Computed values

Mg2CrTaN4 in P2/m, -1.5% uniaxial strain along [100] by r²SCAN → cell volume per atom 9.9 A^3/atom
Hf2Ti4AuSb in Pm, #6 by HSE → cell volume per atom 18.3 A^3/atom
gamma-Cu3Sn in Fm-3m, at 12 GPa by AM05 → cell volume per atom 12.8 A^3/atom [experiment: Cu3Sn (Cmcm) at ambient pressure: volume = 14.27 Å³/atom (293 K, diffraction)]
Cs2NaCrF6 in Fm-3m, #225 by LDA → cell volume per atom 14.9 A^3/atom [experiment: Cs2NaCrF6 (R-3m): volume = 17.06 Å³/atom (diffraction)]
Sb2Ga2P3As in P3m1 by r²SCAN → cell volume per atom 26.5 A^3/atom
CsKGe2As2 in P3m1 by r²SCAN → cell volume per atom 29.3 A^3/atom
CuMnO2 in P-1, +1% uniaxial strain along [100] by SevenNet-0 (machine-learned potential) → cell volume per atom 12.2 A^3/atom [experiment: unstrained CuMnO2 (C2/m): volume = 11.38 Å³/atom (diffraction)]
Ni2In-type SrF2 by r²SCAN-L → cell volume per atom 14.0 A^3/atom [experiment: SrF2 (Fm-3m): volume = 16.26 Å³/atom (diffraction)]